orthorhombic Nb₂RuIrO₈ in Imm2, +1.5% biaxial (001) strain at constant perpendicular cell length by HSE06 => largest atomic spin magnetic moment 0.820 μB
Cd2Hg2SSe2Te in Amm2 by r²SCAN => volume per atom 30 Å³/atom
Nb2Re2S7Te in Pm, +1.5% uniaxial strain along [010], other dimensions held by r²SCAN+rVV10 => hole effective mass m_h* harmonically averaged over directions 1.032 m0
RbNiF6 in R-3m by PBEsol => volume per atom 15 Å³/atom
orthorhombic MgMoMn₂B₄ in Pmmm by r²SCAN => DOS near E_F (about ±0.2 eV) 0.433 states/eV per atom, arithmetic mean of the Voigt and Reuss shear moduli 145.3 GPa, E_Hill 349.6 GPa, ν_H 0.202, longitudinal wave speed c_L in a polycrystal 8.106 km/s, transverse sound velocity v_t of the polycrystalline aggregate 4.951 km/s
orthorhombic Ir₃Ni₃Cd₂ in Pmmm by PBEsol => compression modulus 220 GPa
cubic TiTcNiAl in F-43m, at the lattice parameters of TiTcPtAl by HSE06 => largest atomic spin magnetic moment 0.000 μB
orthorhombic Ba₃WN₃ in Cmcm by PBEsol => volume per atom 22 Å³/atom
hexagonal zinc sulfide by HSE06 => volume per atom 20 Å³/atom [experimental value: volume = 19.81 Å³/atom (diffraction)]
rhombohedral EuOH in R-3m by PBEsol => largest atomic spin magnetic moment 6.075 μB
Sn3P4 in P-43m, +0.8% biaxial strain in the (111) plane by r²SCAN => strong-absorption onset (α = 10 μm⁻¹) 1.766 eV, reflectance at 589 nm 40.76 %, n(589 nm) 4.270, imaginary part of the refractive index at 589 nm 1.031, n(193 nm) 1.211, imaginary part of the refractive index at 193 nm 2.562
tetragonal Sr₂Ca₂Sb₂Se in I4/mmm, at the lattice parameters of Ba₂Ca₂Sb₂Se by r²SCAN => electron band mass 0.31 m0